{"compound": "β-NbNO", "measured": "NbNO (P21/c): optical gap 2.1 eV (at an unstated temperature, on a film)", "method": "r²SCAN", "theoretical energy gap [eV]": 1.99}
{"compound": "LuTaO4", "space_group": "Cmcm", "system": "on the lattice of LuVO4", "method": "HSE", "theoretical energy gap [eV]": 5.86}
{"compound": "NbVPd2", "space_group": "P4/mmm", "method": "r²SCAN", "calculated density [g/cc]": 9.870, "mean NN distance [Å]": 2.725, "cell length a [Å]": 3.854, "cell length c [Å]": 4.041, "mean V-site bond distance (CN = 12) [Å]": 2.770}
{"compound": "TaNb", "space_group": "Fd-3m", "method": "TM", "volume per atom [Å³/atom]": 17.9}
{"compound": "AlBN2", "space_group": "Pmn21", "system": "+3% biaxial strain in the (100) plane", "method": "PBEsol on HSE06 bands + spin-orbit coupling", "orientation-averaged electron mobility at room temperature [cm² V⁻¹ s⁻¹]": 252.6, "average electron mobility in the strained plane at room temperature [cm² V⁻¹ s⁻¹]": 264.0, "μe,⊥(300 K) along the strain-plane normal [cm² V⁻¹ s⁻¹]": 229.8, "orientation-averaged mobility of holes at room temperature [cm² V⁻¹ s⁻¹]": 70.54, "average hole mobility in the strained plane at room temperature [cm² V⁻¹ s⁻¹]": 22.08, "hole mobility perpendicular to the strained plane at room temperature [cm² V⁻¹ s⁻¹]": 167.5}
{"compound": "Ag4InSn3Sb4", "space_group": "Pm", "method": "AM05", "DOS near EF (about ±0.4 eV) [states/eV per atom]": 0.414}
{"compound": "Ag3NbS4", "space_group": "P-43m", "method": "PET-OMat-S+D3(BJ) (machine-learned potential)", "remark": "without LO-TO splitting", "highest optical phonon frequency at Γ [cm^-1]": 379}
{"compound": "Sr2Cu3AgTe4", "space_group": "C222", "method": "r²SCAN", "remark": "doubtful: the cell and its end members may not have kept one structure", "alloy formation enthalpy from the I4/mmm parent compounds SrAg2Te2 and SrCu2Te2 [meV per atom]": 19.76}
{"compound": "Hg2Mg4S3Se3", "space_group": "P3m1", "method": "SevenNet-0 (machine-learned potential)", "wavenumber of the lowest-lying optical phonon at the Brillouin zone centre (negative if imaginary) [cm^-1]": 21.02}
{"compound": "Sn2SeS3", "space_group": "R-3m", "method": "GGA-PBEsol", "theoretical energy gap [eV]": 0.63}
{"compound": "Ti4Al3", "space_group": "P6/mmm", "method": "EAM (force field)", "remark": "doubtful: it relaxed to a cell whose proportions differ from the given one's by over 8%", "volume per atom [Å³/atom]": 16.8}
{"compound": "Sn2PtS3Se3", "space_group": "Cm", "method": "r2SCAN+rVV10", "theoretical energy gap [eV]": 1.14}
{"compound": "CaMgPO4F", "space_group": "C2/c", "system": "+2.25% shear strain between [100] and [010]", "method": "vdW-DF-cx", "theoretical energy gap [eV]": 5.87}
{"compound": "Sc3Ag2", "space_group": "P-3m1", "method": "r²SCAN", "DOS near EF (about ±0.2 eV) [states/eV per atom]": 0.963, "directionally averaged bare plasma frequency [eV]": 2.945, "ab-plane unscreened plasma frequency [eV]": 2.955, "free-carrier plasma energy in the c direction [eV]": 2.924, "orientationally averaged ρλ figure of merit [10⁻¹⁶ Ω m²]": 16.07, "resistivity–mean free path product in the basal plane [10⁻¹⁶ Ω m²]": 16.25}
{"compound": "SrAlSnH", "space_group": "P3m1", "method": "r2SCAN+D3(BJ)", "volume per atom [Å³/atom]": 22.0}
{"compound": "RbPbSbBr2Cl4", "space_group": "C2", "method": "revTPSS", "theoretical energy gap [eV]": 2.99}
{"compound": "Cd3S2Se", "space_group": "Imm2", "method": "HSE", "ΔHf [eV/atom]": -0.78}
{"compound": "Hf2MnRh", "space_group": "P4/mmm", "system": "+0.8% uniaxial strain along [110]", "method": "r²SCAN", "volume per atom [Å³/atom]": 16.3}
{"compound": "BaScSiF", "space_group": "P4/nmm", "system": "-1.5% biaxial strain in the (100) plane", "method": "MACE-MPA-0 (machine-learned potential)", "total energy per atom referenced to zero strain [meV per atom]": 2.724, "average in-plane normal stress (+ tensile, − compressive) [GPa]": -1.167}
{"compound": "CaAg2SiSTe3", "space_group": "Cm", "method": "AM05", "ΔHf [eV/atom]": -0.48}
{"compound": "Fe3GeAl2", "space_group": "P4/mmm", "method": "GGA-PBEsol", "DOS near EF (about ±0.2 eV) [states/eV per atom]": 0.912, "electron spin polarization in an energy window around EF [%]": -43.95, "modulus of rigidity (Hill average) [GPa]": 115.8, "Hill Young's modulus EH [GPa]": 291.6, "C11 [GPa]": 321.3, "C12 [GPa]": 146.1}
{"compound": "Pb5SSe3Te", "space_group": "R3m", "method": "PBE0-1/3", "volume per atom [Å³/atom]": 29.6}
{"compound": "Mo2CuB2", "space_group": "Immm", "method": "optPBE-vdW", "DOS near EF (about ±0.2 eV) [states/eV per atom]": 0.384}
{"compound": "Sr2Au", "space_group": "Pnnm", "system": "+1.2% biaxial strain in the (010) plane", "method": "GGA-PBEsol", "wavenumber of the lowest-lying optical phonon at the Brillouin zone centre (negative if imaginary) [cm^-1]": 34.04}